Calculated properties

- Al4 Cu1 Pd1 Y2 (#38), (010)-oriented surface, 10.6-Å-thick slab: optPBE-vdW calculated band gap 0.00 eV
- C1 Co2 (#58), (110)-oriented surface, 12.2-Å-thick slab: SevenNet-0 (machine-learned potential) surface energy 1.52 J/m2
- Fe8 Mn1 Pt3 (#65), neutral vacant Pt site (Va_Pt) (next to 10 Fe and 2 Mn), calculated in a cell of 24 atoms: GGA-PBEsol (remark: not the ground state) mean outward shift of the defect site's first shell of neighbours -0.050 Å, largest shift of a host atom 0.104 Å
- Br3 Cd1 In1 (#62), Br-site Te (Te_Br) (2-fold site), 1 in every 24 substituted: rMS-RPBEl (remark: doubtful: it includes the strain energy of another functional's geometry) substitution energy 1.44 eV
- Ac1 H1 O1 (#216), (110)-oriented surface, 8.3-Å-thick slab: HSE calculated band gap 4.02 eV
- La2Ir2Pt4Zn (C2/m): vdW-DF-cx (remark: doubtful: it includes the strain energy of another functional's geometry) energy of mixing from La2Pt6Zn and La2Ir6Zn in the P-3m1 structure 54.96 meV/atom
- ordered AgAlSTe0.5Se0.5 (#1): r²SCAN transverse speed of sound in a polycrystal 2.018 km/s, elastic Debye temperature 233.9 K
- Gd2S3 (Pnma), (001) surface, 7.5 Å film: GGA-PBEsol electron affinity 5.13 eV
- Au4 Nb1 (#139), (101)-oriented surface, 8.6-Å-thick slab: HSEsol work function 4.87 eV
- Mn1 Sn1 (#191), (10-10)-oriented surface, 16.9-Å-thick slab: HSE (remark: doubtful: it includes the strain energy of another functional's geometry) surface energy 0.46 J/m2
- PbClBr (Pnma), (110) surface, 5.9 Å film: HSE mean distance to the nearest neighbour 2.772 Å, distance between the film's outermost nuclei 5.484 Å, shortest distance between two atoms 2.613 Å
- Ag2 S1 (#63), Ag-site Cu (Cu_Ag) (6-fold site), 1 in every 16 substituted: r²SCAN lattice constant a 4.753 Å, lattice constant b 6.989 Å, lattice constant c 7.312 Å, mean distance from the doped site to its 2 nearest neighbours 2.161 Å, change in volume per atom -1.054 %
- Cl6 Hg1 Pd1 Tl2 (#12): r²SCAN volume 28.9 Å³/atom
- Y8GaSb3Te4 (R-3m): r²SCAN lattice constant a 8.719 Å, lattice constant c 21.45 Å
- Pb7Se4Te3 (Cm): HSE lattice constant a 7.737 Å, lattice constant b 4.467 Å, lattice constant c 25.66 Å
- fluorite-type CoSi2, Co-site Mo (Mo_Co), 1 in every 8 substituted: mBEEF density of states within about 0.4 eV of the Fermi level 0.266 states/eV per atom
- Ba3 Mg4 Zn4 (#121), Ba-site Sr (Sr_Ba), 1 in every 9 substituted: GGA-PBEsol density of states within about 0.4 eV of the Fermi level 0.804 states/eV per atom
- Ag2 Cu1 In1 S4 (#82), neutral vacant Ag site (Va_Ag) (site 2 of 2), 32-atom cell, chemical potentials of the pure elements: GGA-PBEsol formation energy 1.48 eV
- Cs1 Na1 O3 Ti1 (#63), O-site S (S_O) (6-fold site), 1 in every 18 substituted: RS-DDH calculated widest gap near the Fermi level 5.462 eV, calculated gap between filled and empty levels 5.462 eV
- Au4 Mg1 Y1 Zn2 (#166), (11-20)-oriented surface, 4.5-Å-thick slab: BEEF-vdW work function 4.27 eV
- Mn2 Si1 W1 (#225): GGA-PBEsol (remark: doubtful) density of states within about 0.2 eV of the Fermi level 0.405 states/eV per atom
- Br6 Mg2 Mn1 (#162): rVV10 elastic constant C44 6.21 GPa, highest zone-centre vibration of the computed cell 263.0 cm⁻¹, largest spin moment on one atom 4.507 μB, Poisson's ratio (Hill average) 0.285
- ordered GaP0.6As0.4 (#44), neutral vacant Ga site (Va_Ga) (next to 3 As and 1 P), calculated in a cell of 50 atoms: r²SCAN (remark: doubtful: the moment doesn't fit the electron count, so bands are partly filled on this k-mesh) calculated widest gap near the Fermi level 1.227 eV, calculated gap between filled and empty levels 0.000 eV [expt.: undoped GaP0.6As0.4 (alloy, F-43m): band gap = 2.1 eV (300 K)]
- Hf3Pd5 (P4/mmm): MACE-MPA-0 (machine-learned potential) volume 17.7 Å³/atom